At the HSE06 level, Ge2Bi2S5 in P-3m1 shows a computed E_g^dir of 1.055 eV and a median ħω of optical transitions of 3.193 eV.
According to r2SCAN, K2CuAuI6 in I4/mmm has a computed E_g^dir of 0.697 eV.
At the r2SCAN level, Mg4O5Sr in C2/m, No. 12 (biaxially strained by +4.5% in the (001) plane, cell otherwise fixed) shows a computed E_g^dir of 3.625 eV.
At the CAM-B3LYP level, Cd4Hg2SeSTe4 in C222 (+1% biaxial strain in the (001) plane, other dimensions held) shows a computed E_g^dir of 3.070 eV.
At the HSE03 level, Bi4S3Te3 in Cm, No. 8 shows a computed E_g^dir of 0.624 eV. Experimentally, Bi2Te1.5S1.5 (alloy, R-3m) has a band gap of 0.2 eV (ARPES at 10-80 K).
At the HSE06 level, Sr2AsI in R-3m shows a computed E_g^dir of 2.362 eV, a m_h* (harmonic average over directions) of 0.659 m₀, a G_H of 17.22 GPa, a VRH Young's modulus of 42.80 GPa, a C11 of 57.82 GPa and a C12 of 16.18 GPa.
At the LDA level, SrSiF6 in R-3 shows a computed E_g^dir of 7.824 eV.
According to HSE06+D3, orthorhombic SiS2 in Ibam has a computed E_g^dir of 4.502 eV.
At the HSE06 level, Cu2HgS4Si in I-42m, No. 121 (pressurized to 4 GPa) shows a computed E_g^dir of 1.815 eV and a m_h* (harmonic average over directions) of 0.492 m₀.
At the MVS level, AsBa4O8Y in Cmmm, No. 65 shows a computed E_g^dir of 4.004 eV.
At the HSE06+D3(BJ) level, S2Se4W3 in P3m1, No. 156 shows a computed E_g^dir of 1.213 eV.
At the HSEsol level, C28H24N2O4S4 in P-1, No. 2 (pressurized to 1.5 GPa) shows a computed E_g^dir of 1.781 eV.
According to PBE0-1/3, C2CaCdO6 in R-3, No. 148 has a computed E_g^dir of 7.989 eV and a median ħω of optical transitions of 14.98 eV.
At the LDA level, AlBN2 in P3m1, No. 156 (-0.75% (0001) biaxial strain) shows a computed E_g^dir of 5.432 eV.
According to LAK, BaGa4O8Pb in Pm, No. 6 has a computed E_g^dir of 4.010 eV.
According to r2SCAN, AlCu2InO4 in R-3m, No. 166 (keeping the Cu2InGaO4 lattice) has a computed E_g^dir of 1.431 eV.
According to r2SCAN, rubidium hexafluoridobromate(V) in R-3m, No. 166 (keeping the CsBrF6 lattice) has a computed E_g^dir of 4.201 eV.
At the vdW-DF-C09 level, CCl3F3Si in C2/m, No. 12 shows a computed E_g^dir of 6.285 eV.
According to rev-vdW-DF2, elemental sulfur in P2_1/c, No. 14 has a computed E_g^dir of 2.119 eV.
At the HSE06+D3 level, Hf2S2Se8Sn3 in P3m1, No. 156 (+1.5% (0001) biaxial strain) shows a computed E_g^dir of 1.720 eV, a strain energy of 5.316 meV/atom and a mean in-plane normal stress in the tension-positive convention of 2.020 GPa.
At the evGW0@r2SCAN level, Cs2F6NNa in Fm-3m, No. 225 shows a computed E_g^dir of 5.978 eV.
According to HSE06+D3, CFN in Imm2, No. 44 has a computed E_g^dir of 7.842 eV and a m_h* (harmonic average over directions) of 4.461 m₀.
At the evGW@r2SCAN level, AlIn6P7 in R3m, No. 160 shows a computed E_g^dir of 1.670 eV.
According to r2SCANh, Ca6O2SiSn in P4/mmm, No. 123 has a computed E_g^dir of 0.557 eV.